BrCl₃Li₂Na₂ in P4/mmm, tetragonal by DFT-LDA (remark: doubtful: it includes the strain energy of another functional's geometry) → energy of formation -1.9 eV/atom
PbSi3Ge4 in P3m1 by DFT (PBEsol) (remark: without LO-TO splitting) → top optical phonon 440 cm-1
In₃Ni₂Zr in P6/mmm, hexagonal by DFT-LDA → energy of formation -0.1 eV/atom
Mo₅Ti₃ in Fmmm, orthorhombic by r2SCAN meta-GGA → density of states within about 0.2 eV of the Fermi level 1.068 states/eV per atom
BiS₄Ta in I4₁/a, tetragonal by r2SCAN meta-GGA → volume 24 Å³/atom
C₃Ga₂ScZr₆ in C2/m, monoclinic by r²SCAN+D3(BJ)-ATM → volume 17 Å³/atom
MgO in P3m1 by r²SCAN+D4 → mean electronic relative permittivity 2.830, long-wavelength refractive index (mean over directions) 1.682, birefringence (extraordinary less ordinary index) 0.014; vs experiment: MgO (Fm-3m): electronic permittivity = 3 (square of refractive index); MgO (periclase, Fm-3m): refractive index = 1.735 (at 589 nm)
AgCu₃Nb₆ in Amm2, orthorhombic by HSE06 hybrid DFT → theoretical band gap 0.0 eV
HgB2C8N8 in P-3m1, -1.5% biaxial strain in the (0001) plane by HSE06+BSE → binding energy of the lowest direct exciton 1.983 eV, refractive index at 589 nm with excitons 1.645
AsGa₃P₂ in P3m1, trigonal by DFT (PBEsol) → lowest optical phonon at the zone centre (negative if imaginary) 62.63 cm⁻¹, mean lattice thermal conductivity at 300 K 38.21 W/(m K), lattice thermal conductivity across the c axis at 300 K 41.40 W/(m K), lattice thermal conductivity along the c axis at 300 K 31.82 W/(m K), mean lattice thermal conductivity at 300 K with a single isotope of each element 39.56 W/(m K)
FO₂PbSb in P2₁/m, monoclinic by DFT (PBEsol) → theoretical band gap 2.4 eV
AuCuSnZr in F-43m, cubic by MACE-MPA-0 (machine-learned potential) (remark: without LO-TO splitting) → top optical phonon 138 cm-1
WZr3C4 in Amm2 by HSE06 hybrid DFT → lowest optical phonon at the zone centre (negative if imaginary) 100.3 cm⁻¹
InNa₃O₈P₂ in C2/m, monoclinic by DFT (PBEsol) → mean electron mass 0.51 m_e
BrCs₂F₅KMo in I4mm, tetragonal by GAM → volume 25 Å³/atom
NbO₆SbSr in Cm, monoclinic by DFT (PBEsol) (remark: doubtful) → hole mass (harmonic mean over directions) 3.639 m_e
GeP₂Sn in I-42d, tetragonal by r²SCAN-L → energy of formation 0.2 eV/atom
AlB₂N₂P in I-4m2, tetragonal, uniaxial strain ∥ [110]: -3% by DFT (PBEsol) → energy relative to the unstrained cell 7.676 meV/atom, uniaxial stress, positive in tension -8.583 GPa
YRh2Zn3 in P6/mmm by DFT-LDA → density of states within about 0.2 eV of the Fermi level 0.577 states/eV per atom
In₄SSe in C2/m, monoclinic, +2% isotropic strain within the (001) plane by HSE06 hybrid DFT (remark: without LO-TO splitting) → top optical phonon 167 cm-1
Hf2Ti2GeSi in P4mm by HSE06 hybrid DFT → theoretical band gap 0.0 eV
AsCs₂NO₆ in Pmm2, orthorhombic by r2SCAN meta-GGA → mean electronic relative permittivity 2.545, long-wavelength refractive index (mean over directions) 1.595
Ag₂Ba₃Mg in P4/mmm, tetragonal, fixed Ca₃MgAg₂ cell by HSE06 hybrid DFT → theoretical band gap 0.0 eV
HgO₅Zn₄ in I4/m, tetragonal by r2SCAN meta-GGA → energy of formation -1.2 eV/atom
InIr₂Zr in P4/mmm, tetragonal by DFT (PBEsol) → elastic constant C33 338.6 GPa, elastic constant C44 79.47 GPa, Drude plasma energy (mean over directions) 4.480 eV, Drude plasma energy (in the basal plane) 2.654 eV, Drude plasma energy (along c) 6.792 eV, resistivity times mean free path, ρλ (mean over directions) 14.95 10⁻¹⁶ Ω m²
ilmenite NiTiO3 in R-3, -1.5% uniaxial strain along [0001] by rigid-ion Morse (force field) (remark: not the ground state) → energy relative to the unstrained cell 1.885 meV/atom, uniaxial stress, positive in tension -3.880 GPa
CuNiTe in F-43m, cubic by DFT (PBEsol) → elastic constant C44 28.31 GPa, Drude plasma energy (mean over directions) 5.683 eV, resistivity times mean free path, ρλ (mean over directions) 9.834 10⁻¹⁶ Ω m², Poisson's ratio (Hill average) 0.411, longitudinal speed of sound in a polycrystal 4.180 km/s, transverse speed of sound in a polycrystal 1.626 km/s
CuHfScZn in P4mm, tetragonal by HSE06 hybrid DFT (remark: doubtful) → mean Fermi velocity 3.944 10⁵ m/s
tetragonal Fe2B in I4/mcm, at 4 GPa by DFT (PBEsol) → density of states within about 0.2 eV of the Fermi level 0.856 states/eV per atom, spin polarisation near the Fermi level -5.48 %, largest spin moment on one atom 1.619 μB; vs experiment: Fe2B (tetragonal CuAl2-type, I4/mcm) at ambient pressure: ordered moment = 1.9 μB (for Fe)
Al₄Ge₂La₃ in P-62m, hexagonal by DFT (PBEsol) → bulk modulus 73 GPa
HfMnRuRh in F-43m by DFT (PBEsol) → density of states within about 0.2 eV of the Fermi level 0.692 states/eV per atom, mean Fermi velocity 2.392 10⁵ m/s, spin polarisation near the Fermi level 70.03 %, largest spin moment on one atom 3.583 μB
Ge₉Pb in Cm, monoclinic by r²SCAN+rVV10 → energy of formation 0.1 eV/atom